Computed values

TaNb2SiGe (Pmc21)
functional: PET-MAD-S 1.6 (machine-learned potential)
mean atomic volume: 16.2 A^3/atom

CdCoAl4O8 (F-43m)
functional: r²SCAN
mean atomic volume: 10.0 A^3/atom

Ta8Nb3 (C2/m), -1% biaxial strain in the (001) plane
functional: r²SCAN
mean atomic volume: 17.9 A^3/atom

CdPo (F-43m)
functional: HSE
mean atomic volume: 38.6 A^3/atom
experiment: volume 37.01 Å³/atom (diffraction)

Y2Pt4In3 (P-3m1)
functional: GGA-PBEsol
remark: doubtful: it relaxed to a cell whose proportions differ from the given one's by over 8%
mean atomic volume: 19.5 A^3/atom

ordered W0.75Mo0.25O3 (Pmmm), -1.6% biaxial strain in the (010) plane
functional: r²SCAN
mean atomic volume: 13.5 A^3/atom

RbAlBiH (R3m)
functional: r²SCAN
mean atomic volume: 29.1 A^3/atom

Hf2NbGe2 (P4/mbm)
functional: HSE
mean atomic volume: 18.0 A^3/atom